GGA-PBEsol run on L12 ScPt3 finished: volume = 15.4 Å³/atom; vs experimental value: volume = 15.45 Å³/atom (diffraction)
rev-vdW-DF2 run on Sb2IrAlO6 in Pmm2, No. 25 finished: volume = 12.1 Å³/atom
PET-OMAD-S (machine-learned potential) run on InGa3B2As6 in P3m1, No. 156 finished: volume = 20.4 Å³/atom
GGA-PBEsol run on ordered Hf0.5Zr0.5O2 in Pc, No. 7 finished: volume = 11.1 Å³/atom
GGA-PBE run on Y3In2BN6 in P4mm, No. 99 finished: volume = 13.5 Å³/atom
GGA-PBE run on SrAu4CTe in R3m finished: volume = 21.9 Å³/atom
PET-MAD-S 1.6 (machine-learned potential) run on ordered Sc0.5In0.5N in P-3m1, No. 164, +2.4% uniaxial strain along [0001] finished: volume = 12.1 Å³/atom
GGA-PBEsol run on In2GaAlS6 in R3, No. 146 finished: volume = 19.6 Å³/atom
PET-MAD-S 1.6 (machine-learned potential) run on Ga2Al5P2As5 in R3m, No. 160 finished: volume = 22.2 Å³/atom
GGA-PBEsol run on Ba2TiSnO6 in P4/mmm, No. 123, -1% biaxial strain in the (100) plane finished: volume = 13.1 Å³/atom
MACE-MPA-0 (machine-learned potential) run on CaPbZr2O6 in Pmm2, No. 25 finished: volume = 15.0 Å³/atom
GGA-PBE run on ordered Mg0.5Zn0.5O in Pmn2_1, No. 31, -1.5% uniaxial strain along [001] finished: volume = 12.2 Å³/atom
PET-MAD-S 1.6 (machine-learned potential) run on BaSrMg4P4 in P-3m1 finished: volume = 24.2 Å³/atom
LDA+U run on In2O3 in P-3m1 finished: volume = 12.0 Å³/atom; vs experimental value: In2O3 (R-3c): volume = 12.61 Å³/atom (diffraction)
LDA run on YSc4N5 in C2/m, No. 12, +1% biaxial strain in the (001) plane finished: volume = 11.7 Å³/atom
revPBE run on B1 ZrC finished: volume = 13.2 Å³/atom; vs experimental value: volume = 12.98 Å³/atom (298 K, diffraction)